DFT results

## Lu2Zn17 [R-3m]
PBE results
volume: 16 Å³/atom
experiment: volume = 15.85 Å³/atom (diffraction)

## Be4BO4N [Cmc21]
PBE results
volume: 7 Å³/atom